DFT results

compound, symmetry, system, experiment, theory, remark, result
LaKSe2, P-3m1, -, -, DFT-HSE06, -, computed smallest valence-to-conduction band gap at the same k-point 3.494 eV
delafossite silver gallium oxide, R-3m, -, AgGaO2 (Pna21): band gap = 2.2 eV (powder), DFT (LDA), -, computed smallest valence-to-conduction band gap at the same k-point 2.051 eV
In4TeSe2S, Cm, -1.5% biaxial strain in the (100) plane, -, r2SCAN+rVV10, -, computed smallest valence-to-conduction band gap at the same k-point 1.081 eV
GaInSSe, Cm, under biaxial strain of -0.75% in the (001) plane, -, HSE06+D3(BJ), -, computed smallest valence-to-conduction band gap at the same k-point 2.450 eV
K3Cu3P2, R-3m, at 4 GPa, -, DFT-HSE06, -, computed smallest valence-to-conduction band gap at the same k-point 2.033 eV
Al2GaBAs4, P3m1, -, -, r2SCAN+D3(BJ), -, computed smallest valence-to-conduction band gap at the same k-point 0.368 eV
GaCdAsSe, R3m, same cell size and shape as CdGaAsS, -, GW (G₀W₀@r2SCAN), -, computed smallest valence-to-conduction band gap at the same k-point 1.587 eV
ordered Ba0.125Sr0.875Ge2, Pm, -, -, DFT-HSE06, -, computed smallest valence-to-conduction band gap at the same k-point 0.944 eV
NaAsSe2, R-3m, -, "NaAsSe2 (Pc): band gap = 1.75 eV (powder, optical absorption edge)", r2SCANh, -, computed smallest valence-to-conduction band gap at the same k-point 1.997 eV
AuSiAs, R3m, [11-20] axis strained uniaxially by -3%, -, WC, -, computed smallest valence-to-conduction band gap at the same k-point 1.048 eV
LaH2I, P-3m1, shear strain of +5.4% between the [11-20] and [0001] directions, -, rVV10, -, computed smallest valence-to-conduction band gap at the same k-point 2.623 eV
LaScCu2O2Te2, P4mm, -, -, MS2, -, computed smallest valence-to-conduction band gap at the same k-point 1.135 eV
SnB2TiO6, R-3, -1.6% biaxial strain in the (11-20) plane, -, r2SCAN+rVV10, -, computed smallest valence-to-conduction band gap at the same k-point 2.018 eV
Bi4Sb2S3, P-3m1, +2.25% biaxial (0001) strain at constant perpendicular cell length, -, DD-r2SCANH, -, computed smallest valence-to-conduction band gap at the same k-point 0.831 eV
BiAlZn2O6, R3, -, -, r2SCAN0, -, computed smallest valence-to-conduction band gap at the same k-point 3.317 eV
zinc metaborate, Cccm, -, -, DFT-HSE06, -, computed smallest valence-to-conduction band gap at the same k-point 5.483 eV
rock-salt scandium nitride, Fm-3m, +4.5% axial strain along [111] at fixed cross-section, "unstrained ScN (rock-salt, Fm-3m): smallest direct gap = 2.1 eV", DFT-HSE06, -, computed smallest valence-to-conduction band gap at the same k-point 1.913 eV; ΔE vs. the undeformed cell 32.33 meV/atom; uniaxial normal stress (compression negative) 20.01 GPa
ordered Mg0.5Cd0.5Te, Pmn21, -, -, DFT (LDA), -, computed smallest valence-to-conduction band gap at the same k-point 1.206 eV
Ga2Mg2S2Se3, P-3m1, -, -, HSE06+D3, -, computed smallest valence-to-conduction band gap at the same k-point 1.672 eV
8H-ZnS, P63mc, -, band gap = 3.83 eV (8H), HISS, -, computed smallest valence-to-conduction band gap at the same k-point 3.944 eV
Ga5P2As2Sb, R3m, under biaxial strain of -0.5% in the (10-10) plane, -, DFT-r2SCAN, doubtful: the gap is so narrow that the bands may be crossed or inverted, computed smallest valence-to-conduction band gap at the same k-point 0.139 eV
zinc tin phosphide, P-4m2, under 2 GPa, "ZnSnP2 (I-42d) at ambient pressure: band gap = 1.69 eV (295 K, band-to-band photoluminescence)", DD-RSH-CAM, -, computed smallest valence-to-conduction band gap at the same k-point 1.372 eV
CsAu3Se2, P-3m1, on the lattice of CsAu3Te2, -, r2SCAN50, -, computed smallest valence-to-conduction band gap at the same k-point 6.013 eV
ScKTe2, R-3m, -, -, DFT-r2SCAN, -, computed smallest valence-to-conduction band gap at the same k-point 1.625 eV
ordered Hg0.4Zn0.6S, R3m, [11-20] axis strained uniaxially by +2%, -, DFT-HSE06, -, computed smallest valence-to-conduction band gap at the same k-point 1.536 eV; ΔE vs. the undeformed cell 1.815 meV/atom; uniaxial normal stress (compression negative) 1.300 GPa
Li2CsKS2, P4mm, -, -, DD-RSH-CAM, -, computed smallest valence-to-conduction band gap at the same k-point 4.483 eV
KAsF4, C2, under biaxial strain of -0.75% in the (001) plane, -, GW (G₀W₀@r2SCAN), -, computed smallest valence-to-conduction band gap at the same k-point 8.613 eV
SnZnSe2, P63mc, -, -, evGW@r2SCAN, -, computed smallest valence-to-conduction band gap at the same k-point 1.868 eV
HgCd2STe2, Imm2, -, -, DFT-PBEsol, doubtful: the gap is so narrow that the bands may be crossed or inverted, computed smallest valence-to-conduction band gap at the same k-point 0.050 eV
CsSiS3, P-1, same cell size and shape as CsSiSe3, -, HISS+SOC, -, computed smallest valence-to-conduction band gap at the same k-point 4.186 eV
lithium indium diselenide, R-3m, -, "LiInSe2 (Pna21): band gap = 2.83 eV (300 K, UV-vis-NIR transmission)", DFT-PBEsol, -, computed smallest valence-to-conduction band gap at the same k-point 1.014 eV
IrAlLi2O4, P2/m, +2% biaxial (100) strain at constant perpendicular cell length, -, DFT-HSE06, -, computed smallest valence-to-conduction band gap at the same k-point 3.595 eV